Computed values

| formula | symmetry | theory | formation energy [eV per atom] | measured |
|---|---|---|---|---|
| tetragonal Ti₂Cu₃ | P4/nmm, #129 | PET-OMat-S (machine-learned potential) | -0.13 | formation enthalpy -0.09701 eV/atom (calorimetry) |